PBEsol run on wurtzite magnesium monoxide(10-10) slab (P6_3mc), 5.7 Å film finished: electron affinity = 2.6 eV; vs measured: MgO (Fm-3m): electron affinity 1 eV
PBE run on GeSi2N4 (P21/m), (010) surface, 7.4 Å film finished: electron affinity = 4.8 eV
HSE06 run on ScAl3O6 (P-3m1), (10-10) surface, 8.2 Å film finished: electron affinity = 2.7 eV
PBEsol+D3(BJ) run on In2SeS (P3m1), sheet, 4 layers (remark: doubtful) finished: electron affinity = 4.9 eV
revPBE+D3(BJ) run on cadmium dichloride (CdCl2) (R-3m), nanosheet, 1 layer finished: electron affinity = 4.0 eV
PBEsol run on CuPt-ordered In0.5Ga0.5P(11-20) slab, 6.1 Å film finished: electron affinity = 4.7 eV
LDA run on orthorhombic palladium disulfide (Pbca), nanosheet, 1 layer finished: electron affinity = 4.6 eV
PBEsol+D3(BJ) run on As (Cmce), sheet, 1 layer finished: electron affinity = 3.9 eV
HSE06 run on SnPtTe4, thin (110)-oriented layer, about 11 Å thick ({100} on the underlying cubic axes), with Ti for the outermost Pt finished: electron affinity = 4.5 eV
r2SCAN run on orthorhombic tritantalum pentanitride(001) slab, 5.2 Å film finished: electron affinity = 4.4 eV
r2SCAN run on ordered Ge0.5Si0.5O2(001) slab (P2_1), 7.0 Å film finished: electron affinity = 4.9 eV
PBE run on CaMg2Sb2(0001) slab (P-3m1), 14.9 Å film finished: electron affinity = 2.4 eV
PBE+D3(BJ) run on ordered Hf0.8Zr0.2Se2 (C2/m), nanosheet, 2 layers finished: electron affinity = 5.1 eV
r2SCAN run on pyrite-type nickel diphosphide(001) slab, 13.5 Å film finished: electron affinity = 5.0 eV
PBEsol run on thorium(IV) silicate (ThSiO4) (I4_1/amd), (110) surface plane, 5.0 Å film finished: electron affinity = 3.0 eV
LDA run on InBP2, thin (11-20)-oriented layer, about 7 Å thick (on the ordered crystal's own axes) finished: electron affinity = 4.5 eV
PBE run on MgScGaO4 (R3m), (11-20) surface, 5.0 Å film finished: electron affinity = 2.7 eV
LDA run on SnPbGe2(11-20) slab (R3m), 4.5 Å film finished: electron affinity = 4.4 eV
PBE run on diamond-cubic Ge (Fd-3m), (111) surface, 19.7 Å film, hydrogen-capped finished: electron affinity = 3.9 eV
r2SCAN run on zinc-blende indium monophosphide(110) slab (F-43m), 10.4 Å film finished: electron affinity = 4.1 eV; vs measured: electron affinity 4.4 eV ((110) face, derived from the photoelectric threshold)
HSE06@PBE run on stishovite (silicon(IV) oxide) (P4_2/mnm), (001) surface plane, 4.0 Å film finished: electron affinity = 4.4 eV; vs measured: SiO2 (amorphous): electron affinity 0.9 eV (300 K, approximate)
PBEsol run on BaCO3 (C2/m), (100) surface, 6.7 Å film finished: electron affinity = 1.5 eV
PBE+D3(BJ) run on Bi2SSeTe (R3m), sheet, 3 layers (remark: doubtful) finished: electron affinity = 4.4 eV
HSE06 run on In3PAsSb (Imm2), (100) surface, 10.9 Å film finished: electron affinity = 3.9 eV